Computed values

PET-OMAD-S (machine-learned potential) gives NbMoIr6 (P-6m2) (remark: without LO-TO splitting) a highest phonon wavenumber at q = 0 (without LO–TO splitting) of 242 cm^-1.

DFT-PBEsol gives InCdTiCl6 (P312) a formation energy from the elements of -1.29 eV per atom.

PBE0@PBE gives defect chalcopyrite Ga2HgS4 a computed direct gap E_g,dir of 3.294 eV. Experiment gives it a smallest direct gap of 2.84 eV.

DFT (r2SCAN) predicts that CdNi2AgSc4 (R-3m) has a volume of 18.2 A^3/atom.

SevenNet-l3i5 (machine-learned potential) predicts that Al3NiRhPt (P4mm) (under uniaxial strain of +2.4% in the [110] direction, other dimensions fixed) has a strain energy of 5.861 meV per atom and a uniaxial stress (tension positive) of 5.569 GPa.

HISS gives D022 Al3Nb (+2% (110) biaxial strain) a volume of 16.2 A^3/atom.

HISS predicts that Ni2Cu2RhNb (Imm2) has a volume of 12.2 A^3/atom.

PET-OMat-S (machine-learned potential) gives Ca2CuAgMnO2S2 (I-4m2) a volume of 16.0 A^3/atom.

hybrid DFT (HSE06) gives Hf5TaSiC3 (P3m1) a computed band-gap energy of 0.00 eV.

DFT-PBEsol gives Co2Y2Mg3 (Cmmm) a lowest Γ-point phonon frequency excluding acoustic modes (imaginary reported as negative) of 94.36 cm^-1.

DFT (r2SCAN) gives T′-CuLa2O4 (I4/mmm) a volume of 14.4 A^3/atom. When CuLa2O4 (Cmce) is measured, the volume is 13.63 Å³/atom (diffraction).

PET-OMat-S (machine-learned potential) predicts that Ni4PtHf (F-43m) has a formation energy from the elements of -0.53 eV per atom.

DFT-PBEsol predicts that NiFeLa2O6 (R-3) (remark: doubtful: the cells may be in different spin or electronic states, so their differences needn't come from the stated change) has a net magnetization of 0.40 Bohr magnetons per atom.

DFT (r2SCAN) gives Mg2ZnAl (P1) a ρ of 3.156 g/cm³, a mean nearest-neighbour (NN) spacing of 2.716 Å, a lattice constant a of 7.059 Å, a unit-cell parameter b of 7.078 Å and a c-axis length of 7.125 Å.

SOGGA predicts that Ti2NbS2Se4 (P3m1) has a density of states N(E) averaged over approximately E_F ± 0.2 eV of 0.495 states/eV per atom.

DFT-PBEsol predicts that TaAlCa2O6 (Fm-3m) has a n(193 nm) of 2.199, an extinction coefficient at 193 nm of 1.064, a static refractive index n(0) averaged over directions of 2.105 and a birefringence Δn (n_e − n_o) of 0.000.

PBEsol+DMFT gives Ni12CoMn3 (P4/mmm) a largest persistent d-electron local moment in the paramagnet of 3.475 μ_B and a maximum equal-time d-shell moment of 3.648 μ_B.

rev-vdW-DF2 predicts that BSe (Fm-3m) has a bulk elastic modulus of 116 GPa.

HISS+SOC gives TaCaNO2 (P4mm) (remark: without LO-TO splitting) a highest phonon wavenumber at q = 0 (without LO–TO splitting) of 848 cm^-1.

DFT-PBEsol gives TiAg (P4/mmm) a second-order elastic constant C13 of 104.5 GPa, a second-order elastic constant C33 of 194.7 GPa, a second-order elastic constant C44 of 76.94 GPa, a Poisson's ratio (Hill) of 0.358, an aggregate compressional wave velocity V_P of 4.779 km s⁻¹ and a v_t (polycrystal) of 2.248 km s⁻¹.

MACE-MPA-0+D3(BJ) (machine-learned potential) predicts that C3H5ClN2S (P2_1/c) (remark: doubtful: it relaxed to a cell whose proportions differ from the given one's by over 8%) has a formation energy from the elements of -0.18 eV per atom.

r2SCAN+rVV10 gives C2N2Se (Cmce) (8 GPa) a volume of 14.9 A^3/atom. Experiment gives C2N2Se (Pbca) at ambient pressure a volume of 20.38 Å³/atom (diffraction).

DFT-PBEsol gives LaPtGaO6 (P312) a density of states N(E) averaged over approximately E_F ± 0.2 eV of 0.861 states/eV per atom.

DFT (LDA) gives MnTeS2 (R-3m) (-2% (0001) biaxial strain) a strain energy of 8.296 meV per atom and a mean in-plane stress (negative in compression) of -3.711 GPa.